According to PET-MAD-S 1.6+D3(BJ) (machine-learned potential), CdZn3Hg2S5Se (Cm) (remark: without LO-TO splitting) has an ω_max(Γ) of 324 cm^-1.
When unstrained HgS (cinnabar, P3121) is measured, the highest zone-centre phonon is 347.6 cm⁻¹ (powder, Raman spectroscopy). According to HSE06+D3, cinnabar (HgS) (P3_221) (+2.25% shear deformation between [0001] and [1-100]) (remark: without LO-TO splitting) has an ω_max(Γ) of 360 cm^-1.
Experimentally, unstrained ZrO2 (tetragonal, P42/nmc) has a highest zone-centre phonon of 648 cm⁻¹ (powder, Raman spectroscopy). At the GGA-PBEsol level, t-ZrO2 (under uniaxial strain of +2% in the [001] direction) (remark: without LO-TO splitting) shows an ω_max(Γ) of 637 cm^-1.
At the PBEsol+D3 level, BaCaBiF (P4/nmm) (remark: without LO-TO splitting) shows an ω_max(Γ) of 226 cm^-1.
At the GGA-PBEsol level, NaMoCl6 (R-3) (remark: without LO-TO splitting) shows an ω_max(Γ) of 360 cm^-1.
At the SevenNet-0 (machine-learned potential) level, Ta2V3 (Fmmm) (P = 12 GPa) (remark: without LO-TO splitting) shows an ω_max(Γ) of 306 cm^-1.
According to PET-MAD-S 1.6 (machine-learned potential), HfTaW2Mo4 (P4/mmm) (remark: without LO-TO splitting) has an ω_max(Γ) of 243 cm^-1.
At the r²SCAN+D3(BJ) level, In3Ga5Se5S3 (P3m1) (biaxial ε∥ = +1.5%, (0001) plane) (remark: without LO-TO splitting) shows an ω_max(Γ) of 311 cm^-1.